First-principles data

Within r2SCAN+U, CsNiF4 [P-62m, hexagonal] is found to have a mean atomic volume of 16.4 Å³ per atom.
Ba3HgSn2 [Pmn21, orthorhombic] was studied in r2SCAN+rVV10, where its mean atomic volume equals 38.5 Å³ per atom.
double perovskite Sr2CrOsO6 [Fm-3m, cubic] was studied in r²SCAN, where its mean atomic volume equals 11.9 Å³ per atom.
YNiAs [P63/mmc, hexagonal] was studied in PBE, where its mean atomic volume equals 18.4 Å³ per atom.
Within r²SCAN, Li4SmTl3 [Cc] is found to have a mean atomic volume of 21.3 Å³ per atom.
Sr3Pd2O7 [I4/mmm, tetragonal] was studied in r²SCAN, where its mean atomic volume equals 13.3 Å³ per atom.
Within r2SCAN+rVV10, Ba4La2SiTe5 [P-3m1, trigonal] is found to have a mean atomic volume of 39.1 Å³ per atom.
Within r²SCAN, Th2UO6 [Immm, orthorhombic] is found to have a mean atomic volume of 14.3 Å³ per atom.
MoPO4 [Cmcm, orthorhombic] was studied in r2SCAN+U, where its mean atomic volume equals 11.8 Å³ per atom.
Lu2ReB6 [Pmma] was studied in r²SCAN, where its mean atomic volume equals 10.3 Å³ per atom.
Within HSEsol, spinel CdSc2S4 is found to have a mean atomic volume of 21.7 Å³ per atom.
Within HSE06, TeO2 [Pmc21, orthorhombic] is found to have a mean atomic volume of 16.2 Å³ per atom. Measurements on TeO2 (P41212) find a volume of 14.70 Å³/atom (diffraction).
Within r2SCAN+rVV10, KVBr3 [Pnma] is found to have a mean atomic volume of 28.4 Å³ per atom.
Cu3Ge4TcO12 [R-3, rhombohedral] was studied in r²SCAN, where its mean atomic volume equals 9.7 Å³ per atom.
BaBi2SnS5 [Cmcm, orthorhombic] was studied in r²SCAN, where its mean atomic volume equals 26.9 Å³ per atom.
Within r²SCAN, NaCuMn2F8 [P-1] is found to have a mean atomic volume of 12.5 Å³ per atom.
Within PBE, Gd2Mn2I [P63/mmc, hexagonal] is found to have a mean atomic volume of 24.2 Å³ per atom.
BaNi(CO3)2 [R-3, rhombohedral] was studied in r²SCAN, where its mean atomic volume equals 12.2 Å³ per atom.
SrCu [P63/mmc, hexagonal] was studied in r²SCAN, where its mean atomic volume equals 31.2 Å³ per atom.
Within PBE, CeHSe [P63/mmc, hexagonal] is found to have a mean atomic volume of 18.5 Å³ per atom.
Within r²SCAN, RbCuO [Cmcm, orthorhombic] is found to have a mean atomic volume of 23.5 Å³ per atom. In the lab, RbCuO (I4/m) shows a volume of 22.12 Å³/atom (diffraction).
Within r²SCAN, PaBeGa [P63/mmc, hexagonal] is found to have a mean atomic volume of 18.0 Å³ per atom.
Within PBE, RbAsF6 [R-3] is found to have a mean atomic volume of 24.4 Å³ per atom.
Mn6FeIr2Ga [I41md] was studied in r²SCAN, where its mean atomic volume equals 13.7 Å³ per atom.
Cs2Zn3Se4 [Ibam, orthorhombic] was studied in r²SCAN, where its mean atomic volume equals 28.9 Å³ per atom.
Y2ThMn4Ge4 [I4/mmm, tetragonal] was studied in r²SCAN, where its mean atomic volume equals 19.5 Å³ per atom.
Ti3B5C [P-62m, hexagonal] was studied in r²SCAN, where its mean atomic volume equals 8.3 Å³ per atom.
Li8SnB [R-3m] was studied in PBE, where its mean atomic volume equals 16.7 Å³ per atom.
LiCrTcO4 [P21] was studied in r2SCAN+U, where its mean atomic volume equals 10.2 Å³ per atom.
Within r²SCAN, ScTiBeSi2 [Cmcm, orthorhombic] is found to have a mean atomic volume of 14.9 Å³ per atom.
Within r²SCAN, CdS2O7 [C2, monoclinic] is found to have a mean atomic volume of 13.9 Å³ per atom.
Within r2SCAN+D4, PCl3 [Pnma, orthorhombic] is found to have a mean atomic volume of 28.5 Å³ per atom.